Calculated properties

compound; symmetry; theory; remark; volume [Å³ per atom]; expt.
tetragonal Al₈Ga₄PtPdY₂; I4/mmm, No. 139; r²SCAN; -; 18.1; -
monoclinic potassium plutonium chloride (K₂PuCl₆); C2/m, No. 12; GGA-PBEsol; -; 29.7; volume 31.14 Å³/atom (diffraction)
trigonal intermetallic Ba₂Rh; P3̄m1, No. 164; GGA-PBEsol; -; 39.4; -
AlGaP2Te4Se4; P1; LDA; doubtful: it relaxed to a cell whose proportions differ from the given one's by over 8%; 27.1; -
trirutile-type Bi₂MgO₆; -; GGA-PBEsol; -; 12.8; -
CaCuBi; P-62m; PET-MAD-S 1.6 (machine-learned potential); -; 23.6; -
tetragonal intermetallic Ta₂Sn; I4/mmm, No. 139; r2SCAN+SOC; -; 18.9; -
monoclinic Ir₂SbAsS₂; P2₁, No. 4; r²SCAN; -; 17.6; -
orthorhombic silver tin indium selenide (AgSnInSe₃); Cmcm, No. 63; HSE06; -; 26.3; -
monoclinic ZnMgSr₄Sb₃As; Cm, No. 8; GGA-PBEsol; -; 31.0; -
monoclinic intermetallic Ni₄Au₂Sn₇; C2/m, No. 12; MACE-MPA-0 (machine-learned potential); -; 20.0; -
trigonal Zn₂Hg₂S₃Te; P3m1, No. 156; Stillinger-Weber (force field); -; 24.2; -
Ga5ScN6; Pmm2; r²SCAN; -; 11.9; -
orthorhombic intermetallic CaPdIn₄; Cmcm, No. 63; PET-MAD-S 1.6 (machine-learned potential); -; 23.6; -
rhombohedral cobalt osmium fluoride (CoOsF₆); R3̄, No. 148; GGA-PBEsol; -; 13.2; -
tetragonal intermetallic ScNiCu; I4mm, No. 107; PET-OMat-S (machine-learned potential); -; 14.5; -